KMgSb (P4/nmm) by DFT (r2SCAN) => highest principal lattice thermal conductivity (LTC) at 300 K from an r2SCAN phonon BTE calculation 4.86 W/mK
wurtzite-stannite Cu₂CdSnS₄ by r²SCAN+rVV10 => bulk modulus 75 GPa
LT-ZrMo₂O₈ by DFT (r2SCAN) => bulk modulus 58 GPa [experiment: ZrMo2O8 (ε): bulk modulus 74 GPa]
InCrCl₆ (C2), (111)-oriented surface by DFT (r2SCAN) => surface energy γ 0.21 J/m²
Y3Mg2Zn9 (Immm) by r²SCAN+rVV10, with independent particles => film extinction coefficient at 365 nm 2.57, optical constant n of the film at a wavelength of 365 nm 1.96
Co2P-type MnFeP by DFT (r2SCAN) => largest local moment 3.33 Bohr magnetons, net magnetization 1.34 T, abs((N_↑ − N_↓)/(N_↑ + N_↓)) at E_F 15 %, energy of the lowest non-ferromagnetic order relative to the ferromagnetic state 15 meV per magnetic atom [experiment: ordered moment 2.6 μB (for Mn)]
ZnIn₂GeN₄ (I-42m) by r²SCAN+rVV10 => highest principal lattice thermal conductivity (LTC) at 300 K from an r2SCAN phonon BTE calculation 41.93 W/mK
Ag₂BeSnSe₄ (I-42m) by hybrid DFT (HSE06) => theoretical direct band gap 0.71 eV, theoretical band gap including spin-orbit coupling 0.62 eV